{"compound": "stannite Cu2HgGeS4", "space_group": "I-42m", "method": "PBEsol+D3(BJ)", "remark": "doubtful: the gap is so narrow that the bands may be crossed or inverted", "computed band gap [eV]": 0.1, "experimental value": "Cu2HgGeS4 (high-temperature orthorhombic, Pmn21): band gap 1.6 eV"}
{"compound": "ruthenium phosphide RuP", "space_group": "#63", "method": "HSE06", "computed band gap [eV]": 0.0}
{"compound": "zinc-blende CuBr", "method": "AM05", "computed band gap [eV]": 0.5, "experimental value": "band gap 2.98 eV (zincblende)"}
{"compound": "ordered In0.25Al0.75P", "space_group": "#115", "system": "at 1 GPa", "method": "HSE06", "computed band gap [eV]": 2.2}
{"compound": "Hf2Ti2SSe7", "space_group": "P3m1", "system": "+2% biaxial strain in the (0001) plane", "method": "HSE06+D3(BJ)", "computed band gap [eV]": 0.3}
{"compound": "GdTeSe2O", "space_group": "P4/nmm", "method": "PBEsol+SOC", "computed band gap [eV]": 0.0}
{"compound": "francium thallium bromide FrTlBr2", "space_group": "#166", "method": "mBEEF", "computed band gap [eV]": 3.8}
{"compound": "zircon-type LuVO4", "space_group": "#141", "method": "MS-B86bl", "computed band gap [eV]": 3.2, "experimental value": "optical gap 3.76 eV (at an unstated temperature, by optical absorption, on a single crystal)"}
{"compound": "niobium molybdenum silicide NbMo2Si6", "space_group": "#21", "method": "HSE12s", "computed band gap [eV]": 0.0}
{"compound": "ordered In0.75Al0.25P0.5As0.5", "space_group": "#160", "method": "RS-DDH", "computed band gap [eV]": 1.1}
{"compound": "Hf3N2", "space_group": "R3m", "method": "HSE06", "computed band gap [eV]": 0.0}
{"compound": "cesium silver platinum fluoride CsAgPtF6", "space_group": "#149", "method": "HSE06", "computed band gap [eV]": 4.3}
{"compound": "kesterite Ag2ZnGeS4", "space_group": "#82", "method": "HSE06", "computed band gap [eV]": 2.2, "experimental value": "Ag2ZnGeS4 (tetragonal, I-42m): band gap 2.5 eV"}
{"compound": "ordered Ti2Ga0.5In0.5", "space_group": "#187", "method": "HSE06", "computed band gap [eV]": 0.0}
{"compound": "potassium hafnium nitride KHf2N3", "space_group": "#164", "method": "PBE0-1/3", "computed band gap [eV]": 4.1}
{"compound": "TaW2N3", "space_group": "Cm", "method": "HSE06", "computed band gap [eV]": 0.0}
{"compound": "AuGeTe4", "space_group": "#12", "system": "+2.4% biaxial strain in the (010) plane, other dimensions held", "method": "HSE06", "computed band gap [eV]": 0.0}
{"compound": "LuLiSSe", "space_group": "#166", "method": "HSE06", "computed band gap [eV]": 3.0}
{"compound": "Zn2HfSnO6", "space_group": "R3", "method": "DD-r2SCANH+SOC", "computed band gap [eV]": 5.3}
{"compound": "hafnium tin zirconium nitride HfSn3Zr4N2", "space_group": "#69", "system": "on the lattice of HfTi3Zr4N2", "method": "MS-B86bl", "computed band gap [eV]": 0.0}
{"compound": "Ti2NbMoN2", "space_group": "Imm2", "method": "HISS", "computed band gap [eV]": 0.0}
{"compound": "scandium indium nitride Sc2InN3", "space_group": "#71", "system": "+1% uniaxial strain along [100]", "method": "r2SCANh", "computed band gap [eV]": 2.2}
{"compound": "B2Al4P5As", "space_group": "#156", "system": "+1.5% biaxial strain in the (0001) plane, other dimensions held", "method": "MS2", "computed band gap [eV]": 1.1}
{"compound": "ordered MgSe0.4Te0.6", "space_group": "#119", "system": "+1.6% uniaxial strain along [001], other dimensions held", "method": "TM", "computed band gap [eV]": 2.4}
{"compound": "RhInBr6", "space_group": "C2", "method": "LDA", "computed band gap [eV]": 1.5}
{"compound": "Ir5Al4Ge", "space_group": "P4/mmm", "system": "+2% uniaxial strain along [110]", "method": "HSE06", "computed band gap [eV]": 0.0}
{"compound": "zinc hafnium nitride ZnHfN2", "space_group": "#156", "method": "B1WC", "computed band gap [eV]": 3.4}
{"compound": "magnesium lutetium niobium oxide Mg2LuNbO6", "space_group": "#146", "method": "optB86b-vdW", "computed band gap [eV]": 3.7}
{"compound": "TaSnSe2", "space_group": "P-6m2", "system": "-2.25% uniaxial strain along [1-100], other dimensions held", "method": "r2SCAN", "computed band gap [eV]": 0.0}
{"compound": "intermetallic WTa", "space_group": "#227", "method": "HSE03", "computed band gap [eV]": 0.0}
{"compound": "NaBeP", "space_group": "P63/mmc", "method": "BEEF-vdW", "computed band gap [eV]": 1.6}
{"compound": "intermetallic Ti4WIn3", "space_group": "#123", "method": "r2SCAN", "computed band gap [eV]": 0.0}